First-principles data

Q: What does DFT (PBE) give for 4H-carborundum (P6_3mc) (pressurized to 10 GPa)?
A: The volume is 10.1 Å³/atom.
In the lab, SiC (R3m) at ambient pressure shows a volume of 10.35 Å³/atom (diffraction).

Task: estimate the PET-MAD-S 1.6 (machine-learned potential) result for Y2Sc5N7 (R-3m) (+2% equibiaxial strain in (0001)).
Answer: volume 12.6 Å³/atom

Task: estimate the DFT (PBE) result for NiCuGe2 (Pnnm).
Answer: volume 15.1 Å³/atom

Q: What does MACE-MPA-0 (machine-learned potential) give for titanium orthosilicate (TiSiO4) (P2)?
A: The volume is 16.7 Å³/atom.